## InPd2Sb in P-6m2
PET-MAD-S 1.6 (machine-learned potential) results
G<sub>VRH</sub>: 17.80 GPa
E<sub>VRH</sub>: 50.46 GPa
stiffness matrix element C11: 111.9 GPa
stiffness matrix element C12: 107.9 GPa
stiffness matrix element C13: 80.89 GPa
stiffness matrix element C33: 150.9 GPa

## CsCl-type CsBr in Pm-3m, no. 221
PET-OMAD-S (machine-learned potential) results
G<sub>VRH</sub>: 9.08 GPa
E<sub>VRH</sub>: 22.76 GPa
stiffness matrix element C11: 30.14 GPa
stiffness matrix element C12: 8.05 GPa
stiffness matrix element C44: 7.96 GPa
ν (Hill average): 0.254
lab value: shear modulus 8.8 GPa (cubic, 293 K, polycrystal average from single-crystal data), Young's modulus 22 GPa, C11 30.91 GPa (single crystal, 300 K, adiabatic, ultrasonic), C12 8.4 GPa (CsCl type, single crystal, 298 K), C44 7.6 GPa (single crystal, 298 K, adiabatic), Poisson's ratio 0.27

## TiIrAl<sub>2</sub> in I-4m2, no. 119
SevenNet-0 (machine-learned potential) results
G<sub>VRH</sub>: 14.72 GPa
E<sub>VRH</sub>: 42.93 GPa
stiffness matrix element C11: 193.1 GPa
stiffness matrix element C12: 186.6 GPa
stiffness matrix element C13: 150.4 GPa
stiffness matrix element C33: 189.9 GPa

## delafossite AgInO2 in R-3m, +3% biaxial strain in the (0001) plane
PBEsol results
G<sub>VRH</sub>: 30.72 GPa
E<sub>VRH</sub>: 84.10 GPa
stiffness matrix element C11: 147.7 GPa
stiffness matrix element C12: 58.66 GPa
stiffness matrix element C13: 80.20 GPa

## ZrHg<sub>3</sub> in Pm-3m, no. 221
PET-OMAD-S (machine-learned potential) results
G<sub>VRH</sub>: 30.23 GPa
E<sub>VRH</sub>: 82.56 GPa
stiffness matrix element C11: 128.0 GPa
stiffness matrix element C12: 89.36 GPa
stiffness matrix element C44: 40.85 GPa
ν (Hill average): 0.365

## BaMg<sub>2</sub>Sb<sub>2</sub> in C2/m, no. 12
PET-OMAD-S (machine-learned potential) results
G<sub>VRH</sub>: 23.75 GPa
E<sub>VRH</sub>: 58.72 GPa
ν (Hill average): 0.236
polycrystalline longitudinal sound velocity: 3.903 km s⁻¹
isotropic aggregate V<sub>S</sub>: 2.294 km s⁻¹
Debye temperature Θ<sub>D</sub> from the average sound velocity: 239.4 K

## B2 Mo<sub>0.5</sub>W<sub>0.5</sub>
PET-OMAD-S (machine-learned potential) results
G<sub>VRH</sub>: 107.7 GPa
E<sub>VRH</sub>: 286.2 GPa
ω<sub>max</sub>(Γ) of the simulation cell: 236.6 cm^-1
mixing energy relative to Mo and W in the Im-3m structure: -5.154 meV/atom
ν (Hill average): 0.329
polycrystalline longitudinal sound velocity: 5.310 km s⁻¹

## wurtzite ZnTe in P63mc
PBEsol results
G<sub>VRH</sub>: 23.71 GPa
E<sub>VRH</sub>: 61.49 GPa
stiffness matrix element C11: 84.47 GPa
stiffness matrix element C12: 37.57 GPa
stiffness matrix element C13: 27.37 GPa
lab value: ZnTe (F-43m): shear modulus 23 GPa (polycrystal, 298 K), Young's modulus 61.1 GPa

## ordered Cd<sub>0.5</sub>Hg<sub>0.5</sub>Se in P-4m2, no. 115
PET-OMAD-S (machine-learned potential) results
G<sub>VRH</sub>: 14.73 GPa
E<sub>VRH</sub>: 40.29 GPa
ω<sub>max</sub>(Γ) of the simulation cell: 181.6 cm^-1
ν (Hill average): 0.368
polycrystalline longitudinal sound velocity: 3.203 km s⁻¹
isotropic aggregate V<sub>S</sub>: 1.464 km s⁻¹

## Zr<sub>3</sub>WN<sub>4</sub> in Pm-3m, no. 221
PET-OMat-S (machine-learned potential) results
G<sub>VRH</sub>: 108.1 GPa
E<sub>VRH</sub>: 285.2 GPa
stiffness matrix element C11: 513.0 GPa
stiffness matrix element C12: 137.3 GPa
stiffness matrix element C44: 73.42 GPa
ν (Hill average): 0.319

## rock-salt SrS in Fm-3m, no. 225
PBE results
G<sub>VRH</sub>: 32.40 GPa
E<sub>VRH</sub>: 79.56 GPa
stiffness matrix element C11: 108.0 GPa
stiffness matrix element C12: 19.05 GPa
stiffness matrix element C44: 26.15 GPa

## ordered Sc<sub>0.5</sub>Al<sub>0.5</sub>N in P3m1, no. 156
PBEsol results
G<sub>VRH</sub>: 62.42 GPa
E<sub>VRH</sub>: 166.0 GPa
stiffness matrix element C11: 271.6 GPa
stiffness matrix element C12: 126.5 GPa
stiffness matrix element C13: 133.1 GPa

## Ti<sub>2</sub>InGe in P6<sub>3</sub>/mmc, no. 194
MACE-MPA-0 (machine-learned potential) results
G<sub>VRH</sub>: 28.34 GPa
E<sub>VRH</sub>: 77.45 GPa
stiffness matrix element C11: 105.1 GPa
stiffness matrix element C12: 81.70 GPa
stiffness matrix element C13: 93.94 GPa
stiffness matrix element C33: 148.4 GPa

## α-MgH<sub>2</sub> in P4<sub>2</sub>/mnm, no. 136
PBEsol results
G<sub>VRH</sub>: 32.79 GPa
E<sub>VRH</sub>: 81.32 GPa
stiffness matrix element C11: 69.04 GPa
stiffness matrix element C12: 41.65 GPa
stiffness matrix element C13: 31.59 GPa
stiffness matrix element C33: 133.6 GPa

## zinc-blende ZnS in F-43m
AM05 results
G<sub>VRH</sub>: 35.20 GPa
E<sub>VRH</sub>: 91.39 GPa
stiffness matrix element C11: 104.4 GPa
stiffness matrix element C12: 60.94 GPa
stiffness matrix element C44: 48.61 GPa
lab value: shear modulus 31.5 GPa (sphalerite, 298 K, isotropic average), Young's modulus 74.5 GPa (Cleartran grade), C11 104.62 GPa (β, single crystal), C12 65 GPa (sphalerite, single crystal, 298 K), C44 46.13 GPa (β, single crystal)

## IrAsSe in P2<sub>1</sub>3, no. 198
PET-OMAD-S (machine-learned potential) results
G<sub>VRH</sub>: 99.97 GPa
E<sub>VRH</sub>: 246.9 GPa
stiffness matrix element C11: 318.7 GPa
stiffness matrix element C12: 73.52 GPa
stiffness matrix element C44: 87.21 GPa
ν (Hill average): 0.235

## ordered ZnS<sub>0.5</sub>Te<sub>0.5</sub> in P-4m2, no. 115
PET-OMAD-S (machine-learned potential) results
G<sub>VRH</sub>: 28.77 GPa
E<sub>VRH</sub>: 74.38 GPa
stiffness matrix element C11: 112.1 GPa
stiffness matrix element C12: 24.13 GPa
stiffness matrix element C13: 44.80 GPa
stiffness matrix element C33: 86.70 GPa

## C in Fd-3m
PET-OMAD-S (machine-learned potential) results
G<sub>VRH</sub>: 471.1 GPa
E<sub>VRH</sub>: 1031 GPa
stiffness matrix element C11: 960.4 GPa
stiffness matrix element C12: 155.8 GPa
stiffness matrix element C44: 523.4 GPa
ν (Hill average): 0.095
lab value: shear modulus 535.7 GPa (295 K, Voigt-Reuss-Hill average of measured elastic constants), Young's modulus 1200 GPa (diamond, natural diamond), C11 1076 GPa (diamond, 300 K), C12 125 GPa (diamond, single crystal, 298 K, adiabatic), C44 577 GPa (cubic, single crystal), Poisson's ratio 0.07 (diamond, 298 K)

## fcc Zr
EAM (force field) results
G<sub>VRH</sub>: 27.69 GPa
E<sub>VRH</sub>: 75.39 GPa
stiffness matrix element C11: 107.7 GPa
stiffness matrix element C12: 81.94 GPa
stiffness matrix element C44: 45.98 GPa
ν (Hill average): 0.361
lab value: Zr (P63/mmc): shear modulus 32.8 GPa, Poisson's ratio 0.34 (polycrystal, crystal bar); Zr (hcp, P63/mmc): Young's modulus 98 GPa

## ordered Cd<sub>0.5</sub>Zn<sub>0.5</sub>Se in P-4m2, no. 115
PET-OMAD-S (machine-learned potential) results
G<sub>VRH</sub>: 21.21 GPa
E<sub>VRH</sub>: 56.49 GPa
stiffness matrix element C11: 89.52 GPa
stiffness matrix element C12: 29.16 GPa
stiffness matrix element C13: 47.97 GPa
stiffness matrix element C33: 75.09 GPa

## ordered InP<sub>0.75</sub>Sb<sub>0.25</sub> in I-42m, no. 121
PBEsol results
G<sub>VRH</sub>: 28.59 GPa
E<sub>VRH</sub>: 73.87 GPa
stiffness matrix element C11: 84.50 GPa
stiffness matrix element C12: 46.50 GPa
stiffness matrix element C13: 46.68 GPa

## SrMoS<sub>4</sub> in I4<sub>1</sub>/a, no. 88
PET-OMAD-S (machine-learned potential) results
G<sub>VRH</sub>: 11.54 GPa
E<sub>VRH</sub>: 31.36 GPa
stiffness matrix element C11: 55.91 GPa
stiffness matrix element C12: 29.46 GPa
stiffness matrix element C13: 28.30 GPa
stiffness matrix element C33: 49.19 GPa

## Sr<sub>3</sub>LaBi<sub>2</sub> in Immm, no. 71
SevenNet-0 (machine-learned potential) results
G<sub>VRH</sub>: 9.09 GPa
E<sub>VRH</sub>: 24.31 GPa
ω<sub>max</sub>(Γ) of the simulation cell: 106.3 cm^-1
ΔH<sub>mix</sub> relative to Sr<sub>2</sub>Bi (I4/mmm) and La<sub>2</sub>Bi (I4/mmm): 25.78 meV/atom
ν (Hill average): 0.337
polycrystalline longitudinal sound velocity: 2.527 km s⁻¹

## CdBeSSe in P3m1, no. 156
MACE-MPA-0+D3(BJ) (machine-learned potential) results
G<sub>VRH</sub>: 24.95 GPa
E<sub>VRH</sub>: 66.51 GPa
stiffness matrix element C11: 95.18 GPa
stiffness matrix element C12: 48.71 GPa
stiffness matrix element C13: 41.02 GPa
stiffness matrix element C33: 155.6 GPa

## ordered LiBr<sub>0.25</sub>Cl<sub>0.75</sub> in Pm-3m, no. 221
PBEsol results
G<sub>VRH</sub>: 22.31 GPa
E<sub>VRH</sub>: 54.76 GPa
ω<sub>max</sub>(Γ) of the simulation cell: 307.1 cm^-1
ΔH<sub>mix</sub> relative to LiCl (Fm-3m) and LiBr (Fm-3m): 12.24 meV/atom
ν (Hill average): 0.227
polycrystalline longitudinal sound velocity: 4.942 km s⁻¹

## hexagonal diamond Si in P63/mmc
PBEsol results
G<sub>VRH</sub>: 60.03 GPa
E<sub>VRH</sub>: 148.5 GPa
stiffness matrix element C11: 184.5 GPa
stiffness matrix element C12: 55.48 GPa
stiffness matrix element C13: 38.69 GPa
lab value: Si (Fd-3m): shear modulus 65.97 GPa (298 K, quasi-isotropic); Si (phase not stated): Young's modulus 170 GPa (polycrystal, 298 K, polysilicon, uncertainty 10 GPa)

## HgZnSSe in R3m
Stillinger-Weber (force field) results
G<sub>VRH</sub>: 25.45 GPa
E<sub>VRH</sub>: 67.94 GPa
stiffness matrix element C11: 100.4 GPa
stiffness matrix element C12: 51.11 GPa
stiffness matrix element C13: 49.22 GPa
stiffness matrix element C33: 116.7 GPa

## chalcopyrite Al<sub>0.5</sub>Ga<sub>0.5</sub>N
PBEsol results
G<sub>VRH</sub>: 112.4 GPa
E<sub>VRH</sub>: 282.7 GPa
stiffness matrix element C11: 278.1 GPa
stiffness matrix element C12: 152.3 GPa
stiffness matrix element C13: 152.3 GPa

## pyrite-type OsS<sub>2</sub> in Pa-3, no. 205
PBEsol results
G<sub>VRH</sub>: 148.6 GPa
E<sub>VRH</sub>: 364.2 GPa
stiffness matrix element C11: 499.0 GPa
stiffness matrix element C12: 82.65 GPa
stiffness matrix element C44: 118.2 GPa
ν (Hill average): 0.226

## wurtzite HgTe
LDA results
G<sub>VRH</sub>: 14.25 GPa
E<sub>VRH</sub>: 38.87 GPa
stiffness matrix element C11: 67.64 GPa
stiffness matrix element C12: 41.07 GPa
stiffness matrix element C13: 32.49 GPa
stiffness matrix element C33: 80.14 GPa
lab value: HgTe (F-43m): shear modulus 14.7 GPa, Young's modulus 39.4 GPa (290 K, Hill average from single-crystal stiffnesses)

## ZrWSi in P3m1
PET-OMat-S (machine-learned potential) results
G<sub>VRH</sub>: 44.58 GPa
E<sub>VRH</sub>: 121.1 GPa
stiffness matrix element C11: 195.7 GPa
stiffness matrix element C12: 88.51 GPa
stiffness matrix element C13: 125.1 GPa
stiffness matrix element C33: 240.3 GPa

## rock-salt SrO in Fm-3m, no. 225
r2SCAN results
G<sub>VRH</sub>: 60.23 GPa
E<sub>VRH</sub>: 148.8 GPa
stiffness matrix element C11: 184.7 GPa
stiffness matrix element C12: 47.95 GPa
stiffness matrix element C44: 55.32 GPa
ν (Hill average): 0.235
lab value: shear modulus 58.69 GPa (rock salt, single crystal, 298 K, Hill average from single-crystal constants, ultrasonic pulse), Young's modulus 142.3 GPa (300 K, Hill average of single-crystal elastic constants), C11 170 GPa (298 K), C12 43.5 GPa (cubic, single crystal, 300 K), C44 59 GPa (cubic, single crystal, 300 K), Poisson's ratio 0.21